DFT results

Formula & Space group & System & Functional & Remark & Result & experiment \\
\hline
Ti$_{2}$O$_{3}$(CNO)$_{2}$ & Cm & - & r2SCAN+rVV10 & - & net magnetization 0.00 μB per atom & - \\
wurtzite-derived Zn$_{3}$MoN$_{4}$ & - & - & r2SCAN & - & theoretical energy gap 2.45 eV & - \\
Rb$_{2}$TlPo$_{6}$ & P4/mmm & - & r2SCAN+rVV10 & - & cell volume per atom 42.5 Å³ per atom & - \\
LaAl$_{2}$Si$_{2}$ & P$\bar{3}$m1 & - & PBEsol & - & isochoric thermal pressure coefficient γ$_{V}$ at 300 K calculated with PBEsol 2.29 MPa/K; absolute value of the mean linear thermal expansion coefficient at 300 K (PBEsol) 9.9 ppm/K & - \\
L12 ScAl3 & Pm-3m & - & PBEsol & - & square-wire resistivity ρ (w = 8 nm, T = 300 K) 26.1 micro-ohm cm & - \\
Na$_{3}$LuSi$_{2}$O$_{6}$(OH)$_{2}$ & C2/c & - & r2SCAN & - & net magnetization 0.00 μB per atom & - \\
Li2Mg2HgCd5 & P4/mmm & - & r2SCAN & - & mass density 7.00 g/cm^3; E$_{coh}$ 1.42 eV/atom; total DOS at the Fermi energy 0.256 per eV per atom & - \\
Na3BO3 & P21/c & - & PBEsol & - & static relative permittivity 7.7 & - \\
Tl$_{2}$HgBr$_{4}$ & P4/mmm & - & r2SCAN & - & mass density 6.96 g/cm^3; energy above the convex hull of competing phases 25 meV/atom; E$_{coh}$ 2.21 eV/atom & - \\
Ba$_{3}$UO$_{6}$ & R$\bar{3}$ & temperature: 300 & Boltzmann equation in PET-OMat, on a structure that the potential relaxed and DFT didn't & - & MLIP-BTE ⟨κ$_{lat}$⟩ at 300 K 3.15 W/(m·K); MLIP-BTE lattice thermal conductivity κ$_{L}$ in the best-conducting direction at 300 K 3.31 W/(m·K); smallest principal value of the MLIP-based BTE lattice thermal conductivity tensor at 300 K 2.82 W/(m·K); lattice thermal conductivity anisotropy ratio κ$_{max}$/κ$_{min}$ at 300 K (BTE, machine-learned potential) 1.17; average isotopically pure lattice thermal conductivity at 300 K (BTE, machine-learning potential) 3.15 W/(m·K); phonon ⟨Γ/ω⟩ at 300 K (MLIP, BTE) 3.2 % & - \\
Cs$_{2}$PbCl$_{2}$F$_{2}$ & I4/mmm & - & r2SCAN+rVV10 & - & cell volume per atom 28.9 Å³ per atom & - \\
ordered PbTe$_{0.5}$Se$_{0.5}$ & R$\bar{3}$m & - & HSE06+D3 & - & electronic dielectric constant 20.61; frequency of the lowest Γ-point optical mode 52 cm^-1; highest zone-centre vibrational frequency including the LO shift 146 cm^-1 & - \\
TiO(OH)$_{2}$ & Ima2 & - & r2SCAN+rVV10 & - & polar well depth 10.1 meV/atom; ferroelectric switching barrier 10.1 meV/atom & - \\
Cs$_{3}$AgO & P6$_{3}$/mmc & - & r2SCAN & - & ε$_{elec}$ from r2SCAN 5.02 & - \\
ordered Sc$_{0.5}$Ga$_{0.5}$N & Pmc2$_{1}$ & - & r2SCAN+rVV10 & - & mass density 4.67 g/cm^3; energy above the convex hull of competing phases 216 meV/atom; E$_{coh}$ 5.48 eV/atom & - \\
RbSn$_{2}$F$_{5}$ & Imm2 & - & an independent-particle absorption spectrum (r2SCAN+rVV10, shifted to HSE06's gap) & on HSE06's gap & Abbe number V$_{d}$ 19.6; absorption coefficient at 240 nm 69.99 per μm & - \\
rhombohedral Sb$_{2}$Se$_{3}$ & - & - & r2SCAN+D4 & - & formation enthalpy -0.27 eV/atom & Sb2Se3 (Pnma): formation enthalpy -128.7 kJ/mol (298.15 K, weighted average of two determinations, calorimetry) \\
In2TeSe2 & I41md & - & PBEsol & - & mass density 5.01 g/cm^3 & - \\
Ni$_{3}$InSnSe$_{2}$ & R$\bar{3}$m & - & r2SCAN & - & net magnetization 0.00 μB per atom & - \\
AuSb$_{7}$Te$_{2}$ & R$\bar{3}$m & - & PBEsol & - & formation enthalpy -0.01 eV/atom & - \\
Zr$_{2}$PI$_{2}$ & P$\bar{3}$m1 & - & linear response in PBEsol & - & total EPC strength 0.28 & - \\
NbTc$_{2}$Sb & Fm$\bar{3}$m & - & r2SCAN & - & formation enthalpy -0.26 eV/atom & - \\
Ca3Ga2P4 & C2/c & - & r2SCAN & - & formation enthalpy -1.05 eV/atom & - \\
monoclinic Sm$_{2}$SiO$_{4}$Te & - & - & r2SCAN & - & formation enthalpy -3.17 eV/atom & - \\
GeS & C2/m & - & r2SCAN+rVV10 with independent particles and HSE06's gap & - & IPA optical dielectric constant 7.49; polarization anisotropy of the absorption onset 0.35 eV; theoretical maximum solar cell efficiency for a film 500 nm thick 12.9 %; absorption coefficient at 589 nm 0.53 per μm & GeS (Pnma): electronic permittivity 14.8 (along c) \\
PtCu & P63/mmc & - & r2SCAN & - & mass density 15.74 g/cm^3; energy above the convex hull of competing phases 12 meV/atom; E$_{coh}$ 4.96 eV/atom; total DOS at the Fermi energy 0.38 per eV per atom & PtCu (hongshiite, R-3m): density 15.75 g/cm³ \\
RbBe2F5 & C2 & - & r2SCAN & - & formation enthalpy -3.42 eV/atom & - \\
Ba$_{2}$AgO$_{2}$Cl & R$\bar{3}$m & - & the Bethe-Salpeter equation (on r2SCAN's bands) & - & first bright exciton's total oscillator strength 0.35 per nm³; E(S$_{1}$) − E(T$_{1}$) 128.2 meV; lowest bright exciton oscillator strength for optimally polarised light 0.5 per nm³; Bethe-Salpeter binding energy E$_{b}$ of the first singlet exciton 1.052 eV; energy offset ΔE of the lowest optically bright exciton from the lowest singlet state 44 meV; E(first non-dark singlet) − E(S$_{1}$) 44 meV & - \\
RbAuTe & Cmcm & temperature: 600, doping: 20 & r2SCAN's bands with HSE06's correction to the gap (with spin-orbit coupling) & - & theoretical band gap (+) or band overlap (−) with spin–orbit coupling 1.46 eV & - \\
HfSiTe & P4/nmm & - & PBEsol & - & minimum eigenvalue of the electron-phonon resistivity tensor ρ$_{e}$-ph at 300 K 11.66 micro-ohm cm; resistivity anisotropy ρ$_{max}$/ρ$_{min}$ 6.93; ρ$_{ph}$(77 K) from Ziman's resistivity formula 2.03 micro-ohm cm; phonon-limited TCR at 300 K 0.39 % per K; electron mean free time in the Drude model at 300 K 26.6 fs; plasma frequency (PBEsol) 3.36 eV & - \\
PbPo & Fm$\bar{3}$m & - & r2SCAN+rVV10 & - & modulus of elasticity in shear 25 GPa; modulus of elasticity 63 GPa & - \\
Ca$_{3}$Mg$_{2}$Au$_{2}$Te$_{2}$ & R$\bar{3}$m & - & r2SCAN+rVV10 & - & mass density 5.46 g/cm^3; energy above the convex hull of competing phases 113 meV/atom; E$_{coh}$ 3.64 eV/atom; total DOS at the Fermi energy 0.13 per eV per atom & - \\